DFT results

PBEsol predicts that the (010) surface of MnFeB2 in Amm2 (4.3 Å film) has a surface energy σ of 3.81 J/m².
HSE06 gives the neutral rhodium vacancy in tetragonal MgMoRh₂ in P4/mmm, tetragonal (simulation box of 32 atoms) a D(E) averaged from about 0.4 eV below to about 0.4 eV above EF of 0.533 states/eV per atom.
HISS predicts that the (101) surface of YScAs in P4/nmm (3.6 Å film) has a D(E) averaged from about 0.2 eV below to about 0.2 eV above EF of 0.889 states/eV per atom.
PET-OMat-S (machine-learned potential) predicts that L21 GdCu₂In has a mean atomic volume of 18.5 Å^3/atom. In the lab, it shows a volume of 18.31 Å³/atom (diffraction).